{"formula": "HgIn₂S₄ (mercury indium sulfide)", "sg": "#227", "xc": "r²SCAN", "Debye mean of the sound speeds [km/s]": 2.22, "highest sound speed in any direction [km/s]": 4.66, "lowest sound speed in any direction [km/s]": 1.38, "acoustic impedance of a polycrystal [MRayl]": 24.2, "least lattice thermal conductivity at 300 K by Cahill's model [W/(m K)]": 0.53}
{"formula": "Sr6Nb7O21", "sg": "R-3", "xc": "r2SCAN+rVV10", "density [g/cm³]": 5.58, "energy above competing phases [meV/atom]": 1, "cohesive energy [eV/atom]": 6.67, "states at Fermi level [per eV per atom]": 0.22}
{"formula": "half-Heusler LiZnAs", "sg": "F-43m", "xc": "r²SCAN", "shear modulus [GPa]": 47, "Young's modulus [GPa]": 112}
{"formula": "HgBa₂O₂I₂", "sg": "#12", "xc": "HSEsol", "calculated band gap [eV]": 4.24}
{"formula": "P4Se5", "sg": "P21", "xc": "r²SCAN", "electronic permittivity by r2SCAN": 6.55}
{"formula": "AlSbB₂O₆", "sg": "#148", "xc": "r²SCAN", "formation energy [eV per atom]": -2.39}
{"formula": "PbSb2Te4", "sg": "R-3m", "xc": "HSE06", "calculated band gap [eV]": 0.46}
{"formula": "alpha-MnSe", "sg": "Fm-3m", "xc": "HSE06", "calculated least direct gap [eV]": 3.06, "calculated band gap with spin-orbit coupling [eV]": 2.25, "measured": "band gap = 2.5 eV (NaCl type); MnSe (F-43m): band gap = 3.4 eV (film)"}
{"formula": "delafossite CuRhO2", "sg": "R-3m", "xc": "Boltzmann equation in r2SCAN", "share of the lattice thermal conductivity that is tunnelling between modes at 300 K by the Boltzmann equation in r2SCAN [%]": 0.10, "ratio of the best direction's lattice thermal conductivity to the worst's at 300 K by the Boltzmann equation in r2SCAN": 1.01, "lattice thermal conductivity in r2SCAN at 300 K in the worst direction [W/(m K)]": 77.5, "mean width of the phonons, as a share of their frequency, at 300 K by the Boltzmann equation in r2SCAN [%]": 0.60, "mean lattice thermal conductivity at 300 K by the Boltzmann equation in r2SCAN [W/(m K)]": 77.63}
{"formula": "(111)-oriented Mo₅Ta₆Ti surface", "sg": "#123", "xc": "r2SCAN+rVV10", "surface energy [J/m²]": 3.10}
{"formula": "(110)-oriented Os₃Co surface", "sg": "#221", "case": "non-spin-polarized", "xc": "r²SCAN", "surface energy [J/m²]": 3.17}
{"formula": "Cd3AsI2Cl", "sg": "Pm", "xc": "HSE06", "assured complexity factor of the holes in HSE06": 2.4, "assured density-of-states mass of the holes in HSE06 [mₑ]": 0.84, "complexity factor of the electrons in HSE06": 1, "electron mass in HSE06, in the lightest direction [mₑ]": 0.16, "electron mass in HSE06, in the heaviest direction [mₑ]": 0.22, "least vertical distance from the electrons' band to the next, near its edge, in HSE06 [eV]": 1.01}
{"formula": "Gd5Y3O12", "sg": "I212121", "xc": "r²SCAN", "remark": "without scattering by spins", "lattice thermal conductivity along a at 300 K by the Boltzmann equation in r2SCAN [W/(m K)]": 9.86, "lattice thermal conductivity along b at 300 K by the Boltzmann equation in r2SCAN [W/(m K)]": 9.88, "lattice thermal conductivity along c at 300 K by the Boltzmann equation in r2SCAN [W/(m K)]": 9.53, "mean lattice thermal conductivity with one isotope of each element at 300 K by the Boltzmann equation in r2SCAN [W/(m K)]": 9.81, "lattice thermal conductivity in its best direction at 300 K by the Boltzmann equation in r2SCAN [W/(m K)]": 9.88}
{"formula": "CaCo2O4", "sg": "Pmmn", "xc": "r2SCAN+U", "net magnetic moment [μB per atom]": 0.00}
{"formula": "Pt₇MgGe₂", "sg": "#139", "xc": "r²SCAN", "bulk modulus [GPa]": 201}
{"formula": "(010)-oriented In₂BaTe₄ surface", "sg": "#66", "xc": "r²SCAN", "surface energy [J/m²]": 0.32}
{"formula": "SnHgAg₂TeSe₃", "sg": "#1", "xc": "r2SCANh", "net magnetic moment [μB per atom]": 0.00}
{"formula": "Hf₃N₄ (hafnium(IV) nitride)", "sg": "#62", "xc": "r2SCAN+rVV10", "energy above competing phases [meV/atom]": -90}
{"formula": "(011̄2)-oriented Sc₈N₅ surface", "sg": "#166", "xc": "r²SCAN", "surface energy [J/m²]": 1.31}
{"formula": "AlZr₆O", "sg": "#148", "xc": "r²SCAN", "net magnetic moment [μB per atom]": 0.00}
{"formula": "Ni₂Co₇", "sg": "#63", "xc": "r²SCAN", "mean linear thermal expansion at 300 K in the full quasi-harmonic approximation by r2SCAN [10⁻⁶/K]": 13.3, "share of the positive part of the expansion at 300 K that modes with a negative Grüneisen parameter cancel, by r2SCAN [%]": 0.00, "mismatch between 21 × 10⁻⁶/K and the mean linear thermal expansion at 300 K by r2SCAN [10⁻⁶/K]": 8.7}
{"formula": "Heusler MnCo₂Ge", "case": "j: 0.0, double counting: fixed, bands: r2scan, kelvin: 600", "xc": "r2SCAN+DMFT at 600 K with J = 0 eV and a fixed double counting", "remark": "with mostly assumed scattering", "paramagnet's electronic thermal conductivity at 600 K by DMFT [W/(m K)]": 20.9}
{"formula": "(010)-oriented Bi₂Tl₃Rb₃ surface", "sg": "#63", "xc": "r²SCAN", "surface energy [J/m²]": 0.14}
{"formula": "Mn2Sc2O7", "sg": "Fd-3m", "xc": "r²SCAN", "formation energy [eV per atom]": -2.87}